| crystal | space group | case | functional | mean atomic volume [Å³/atom] | observed |
|---|---|---|---|---|---|
| tetragonal Au₂CuSiTe₄ | No. 82 | - | PET-OMat-S (machine-learned potential) | 28.8 | - |
| hexagonal InMg₃ | No. 194 | - | HSE06 | 22.5 | - |
| rock-salt zinc oxide | - | under uniaxial strain of +0.5% in the [001] direction | r2SCAN | 9.7 | unstrained ZnO (P63mc): volume = 11.90 Å³/atom (293 K, diffraction) |
| hexagonal Al₃Sc₂Zn | No. 194 | - | PET-OMAD-S (machine-learned potential) | 17.4 | - |
| orthorhombic Bi₂CsLi₄Rb | No. 25 | - | HSE06 | 32.5 | - |
| VPt | P21/m | - | HSE06 | 13.8 | VPt (P4/mmm): volume = 14.08 Å³/atom (diffraction) |
| triclinic AsIn₆P₃Sb₂ | No. 1 | - | PBEsol | 28.7 | - |
| rhombohedral Mg₃S₅Se₂Zn₄ | No. 160 | - | HSEsol | 21.4 | - |